* CdSb [Pbca], on the r2SCAN+rVV10 structure: evGW0 theoretical band-gap energy 0.51 eV [experimental value: band gap = 0.5 eV]
* L21 Ni₂HfGa: r²SCAN-L magnetization M 0.00 μB per atom
* La2O2Te [I4/mmm]: vdW-DF3-opt2 theoretical lowest direct bandgap 2.14 eV
* tungsten tetrachloride (WCl₄) [C2/m]: r²SCAN+rVV10 magnetization M 0.00 μB per atom
* manganese phosphorus trisulfide (MnPS₃) [C2/m]: PBE+U mean atomic volume 24.6 Å³/atom
* Cu4O3 [I41/amd]: r²SCAN+D4 a 5.772 Å, lattice constant c 9.839 Å [experimental value: a = 5.837, c = 9.932 Å (diffraction)]
* tetragonal spinel manganese(II,III) oxide: vdW-DF-cx mean atomic volume 10.9 Å³/atom [experimental value: volume = 11.21 Å³/atom (diffraction)]
* zircon-type yttrium arsenate [I4₁/amd], geometry: r2SCAN: TASK theoretical band-gap energy 5.99 eV
* YInO3 [P63cm]: r²SCAN+rVV10 mean atomic volume 13.9 Å³/atom [experimental value: volume = 13.86 Å³/atom (diffraction)]
* α-BiB3O6 [C2]: HSE ε(0) 7.9 [experimental value: static permittivity = 13.8 (α, single crystal, 298 K, eps33 component, constant stress, impedance method)]
* corundum-type Mg₄Ta₂O₉: HSE theoretical lowest direct bandgap 6.02 eV
* LaIr₃ [R3̄m]: AM05 magnetization M 0.00 μB per atom
* ZB indium phosphide: optB88-vdW longitudinal sound speed cl 4.67 km/s, transverse sound velocity vt 2.56 km/s, ΘD 283 K [experimental value: longitudinal speed of sound = 5.13 km/s (zincblende, 300 K), transverse speed of sound = 3.1 km/s, Debye temperature = 321 K (zincblende, 300 K)]
* wolframite-type magnesium tungstate: AM05 a 4.707 Å, b lattice parameter 5.700 Å, lattice constant c 4.929 Å, β angle 90.64 degrees [experimental value: a = 4.688 Å (single crystal, 293 K, single-crystal X-ray diffraction, on the paper's own axes)]
* barium manganite (BaMnO₃) [P6₃mc]: PBE+U (remark: of the electrons alone, at long wavelengths) optical refractive index 2.25, birefringence 0.546
* MgCu2-type ZrZn₂: B3LYP a 7.478 Å [experimental value: a = 7.393 Å]